DFT results

## MgPt₂Zn₂Ga₂ (R3̄m, rhombohedral)
HSE06 results
theoretical VBM–CBM gap: 0.0 eV

## ZnMoPt₆ (P4/mmm, tetragonal)
SOGGA results
theoretical VBM–CBM gap: 0.0 eV

## Ga₅NP₄ (Imm2, orthorhombic), on the lattice of Al5NP4
HSE06 results
theoretical VBM–CBM gap: 1.1 eV

## defect chalcopyrite MnGa₂S₄
M05-2X results
theoretical VBM–CBM gap: 5.7 eV
experiment: band gap 3.47 eV (single crystal, in the basal plane, spectroscopic ellipsometry)

## TiSi₃O₈ (P2/m, monoclinic)
r²SCANh results
theoretical VBM–CBM gap: 2.5 eV

## Ti2Cu2InGa (P-6m2), on the lattice of Ti2Pd2InGa
HSE06 results
theoretical VBM–CBM gap: 0.0 eV

## SrPdCuZn (R3m, rhombohedral)
HSE06 results
theoretical VBM–CBM gap: 0.0 eV

## Pb₂GeSi₇ (R3m, rhombohedral), on the lattice of Sn2GeSi7
r²SCAN+SOC results
theoretical VBM–CBM gap: 0.0 eV

## Sm₂Rh₆BC (Fm3̄m, cubic)
HSE06 results
theoretical VBM–CBM gap: 0.0 eV

## NaAlSe₂ (C2/c, monoclinic), -1.6% biaxial strain in the (001) plane
r²SCAN-L results
theoretical VBM–CBM gap: 3.1 eV

## MgZr2Ti (P4/mmm)
LDA results
theoretical VBM–CBM gap: 0.0 eV

## As₂O₂Te (I4/mmm, tetragonal)
HISS results
theoretical VBM–CBM gap: 0.0 eV

## LiAgGa₂Te₄ (I4̄, tetragonal)
r2SCAN results
theoretical VBM–CBM gap: 1.5 eV

## Zr₂Mo₃Ir (R3̄m, rhombohedral)
HISS results
theoretical VBM–CBM gap: 0.0 eV

## Ga₂Al₄N₃As₃ (Cm, monoclinic), +1.6% uniaxial strain along [100]
HISS results
remark: doubtful: this method may have relaxed the cell to another structure than the given one
theoretical VBM–CBM gap: 1.2 eV

## Sr3Ga2S6 (I4/mmm)
HSE06 results
theoretical VBM–CBM gap: 0.0 eV

## Zn₂Sb₂O₇ (C2/m, monoclinic)
HSE06 results
theoretical VBM–CBM gap: 3.6 eV

## La₂Y₂PSbBi₂ (P2/m, monoclinic), +2.4% biaxial strain in the (100) plane, other dimensions held
PBEsol results
theoretical VBM–CBM gap: 0.0 eV

## KNaNb₂O₆ (Pm, monoclinic), -0.75% biaxial strain in the (001) plane
r2SCAN results
theoretical VBM–CBM gap: 2.6 eV

## ScAlN₂ (C2/m, monoclinic), +2% uniaxial strain along [100], other dimensions held
B3PW91 results
theoretical VBM–CBM gap: 2.2 eV

## Cd₅ZnSe₆ (P3m1, trigonal), on the lattice of Cd5ZnS6
PBEsol results
theoretical VBM–CBM gap: 0.7 eV

## CaRh3SiGe (P-6m2)
HSE06 results
theoretical VBM–CBM gap: 0.0 eV

## HfTiVN3 (Imm2)
HSE06 results
theoretical VBM–CBM gap: 0.0 eV

## RbScTe₂ (R3̄m, rhombohedral)
LDA results
theoretical VBM–CBM gap: 0.8 eV